Simulation summary

According to HSE12s, rhombohedral LiNaRbSb (R3m) has a calculated direct band gap of 0.647 eV.
At the PBEsol level, rhombohedral GaYCO (R-3m) shows a total (electronic + ionic) dielectric constant of 20.4.
According to PBEsol, tetragonal AlCd2LiO4 (I-42m) has a min. optical phonon freq. at Γ (imag. as negative) of 108.5 cm-1, a mean clamped-ion dielectric constant of 4.146 and a mean long-wavelength refractive index of 2.036.
According to MACE-MPA-0 (machine-learned potential), orthorhombic Al2BP3 (Imm2) ((001) biaxial strain, ε = +0.75%) has a volume per atom of 17.8 Å^3/atom.
According to HSE06, WMoSiN (Pmm2) (remark: doubtful: it includes the strain energy of another functional's geometry) has a heat of formation of -0.06 eV per atom.
According to r2SCAN, InGa3P3Sb (P3m1) (+0.8% biaxial strain in the (11-20) plane) has a lattice strain Δd/d_0 of the (11-20) planes of -0.547 %.
At the PET-OMat-S (machine-learned potential) level, tetragonal ZnHf3 (P4/mmm) shows a Hill shear modulus of 54.37 GPa, a Hill-averaged Young's modulus of 139.2 GPa, a C11 of 178.8 GPa, a C12 of 54.77 GPa, a C13 of 85.29 GPa and a C33 of 140.6 GPa.
According to r2SCAN, BaSr2Tl3S3Cl3 (Cm) has a volume per atom of 32.3 Å^3/atom.
According to TASK, tetragonal Rb2KBP2 (I4/mmm) (remark: doubtful) has a direction-averaged hole mass m_h (harmonic mean) of 1.439 mₑ.
At the LDA level, tetragonal Ni2PdVGe2 (P4mm) (P = 5 GPa) shows a volume per atom of 12.6 Å^3/atom.
At the MACE-MPA-0 (machine-learned potential) level, pyrite-type germanium dioxide shows a volume per atom of 9.0 Å^3/atom. Experimentally, GeO2 (P42/mnm) has a volume of 9.23 Å³/atom (diffraction).
At the r2SCAN+SOC level, hexagonal GaNiPtSc (P-6m2) shows a volume per atom of 15.7 Å^3/atom.
At the PBEsol level, tetragonal Si7C (P-4m2) ((110) biaxial strain, ε = -2.4%) shows an electronic density of states near the Fermi level (within about 0.2 eV) of 0.066 states/eV per atom, a ΔE vs. the undeformed cell of 12.47 meV/atom and a mean in-plane stress σ_∥ (positive = tensile) of -4.891 GPa.
At the r2SCAN level, tetragonal Rh2RuYC (P4/mmm) shows a volume per atom of 14.2 Å^3/atom.
At the PBEsol level, CuAl (Pmmn) shows a compression modulus of 121 GPa.
At the SevenNet-0 (machine-learned potential) level, tetragonal Ga4InAuY (P4/mmm) (remark: without LO-TO splitting) shows a highest Γ-point phonon frequency of 172 cm-1.
According to PBEsol, Na2Be2SbAs (P-3m1) (2 + 2 superlattice) has a volume per atom of 20.6 Å^3/atom.
According to PET-OMat-S (machine-learned potential), trigonal TaAl2C3 (P-3m1) has a heat of formation of 0.06 eV per atom.
At the r2SCAN level, rhombohedral PbSnO3 (lead metastannate) (R-3) (P = 9 GPa) shows a relative volume variation of -16.22 %.
At the r2SCAN+D3(BJ) level, tetragonal BiLiSr (I41md) shows a calculated energy gap of 0.68 eV.
At the LDA level, hexagonal Pt2Sc3Mg3 (P-62m) (remark: doubtful) shows an electronic density of states near the Fermi level (within about 0.2 eV) of 0.723 states/eV per atom.
At the PET-MAD-S 1.6 (machine-learned potential) level, Sn5SSe4 (C2/m) shows a Hill shear modulus of 25.89 GPa, a Hill-averaged Young's modulus of 66.43 GPa, a Poisson's ratio (Voigt–Reuss–Hill average) of 0.283, a longitudinal sound speed in the polycrystalline material of 3.834 km/s, an aggregate shear-wave velocity V_S of 2.109 km/s and a Θ_D (elastic) of 233.7 K.
At the r2SCAN level, triclinic WSc2Y4O12 (P1) shows a volume per atom of 12.8 Å^3/atom.
According to HSE12s+SOC, rhombohedral ordered In0.6Ga0.2Al0.2Sb (R3m) (remark: doubtful: the gap is so narrow that the bands may be crossed or inverted) has a calculated direct band gap of 0.134 eV.